ordered Cd0.5Zn0.5Te (I-42d); HSE06; calculated band gap: 1.9 eV
FeSi-type CrGe, double counting: fixed, bands: r2scan, kelvin: 600; r2SCAN+DMFT at 600 K with a fixed double counting; magnetic ions' share of the states at the poorer edge of the gap by DMFT, taken as 0 if there is no gap or a wide band sets it: 0.00 %
Heusler InTiCu2(110) (Fm-3m); r²SCAN; work function: 4.7 eV
GeSiO4 (P3121); G0W0@r2SCAN (with r2SCAN's spin-orbit coupling added); calculated least direct gap by G0W0 with spin-orbit coupling: 8.29 eV; calculated excess of the least direct gap over the band gap by G0W0 with spin-orbit coupling: 0.10 eV
BiLaO3 (R3c); r²SCAN; energy of formation: -2.5 eV per atom
PrK2CsSb2O6 (P-3m1); r2SCAN+rVV10 (remark: 4f levels left out); calculated band gap: 3.2 eV
BaN2 (C2/c), (10-1) surface; r²SCAN; surface energy: 0.4 J/m²
CaF2 (Fm-3m); HSE06; calculated least direct gap: 9.80 eV [observed: smallest direct gap 12.1 eV (far-UV reflectance)]
Al9Co2Sr (P6/mmm); r²SCAN; density: 3.58 g/cm³; energy above competing phases: -53 meV/atom; cohesive energy: 4.03 eV/atom; states at Fermi level: 0.13 per eV per atom [observed: density 3.49 g/cm³ (single crystal, measured density)]
CoMgF6 (C2/m), ISPIN = 1; r2SCAN+U; volume: 12 Å³ per atom
CuLa2KSe4 (Cmcm); r2SCAN+rVV10; volume: 28 Å³ per atom
LaAgO2 (R-3m); HSE06; calculated least direct gap: 4.28 eV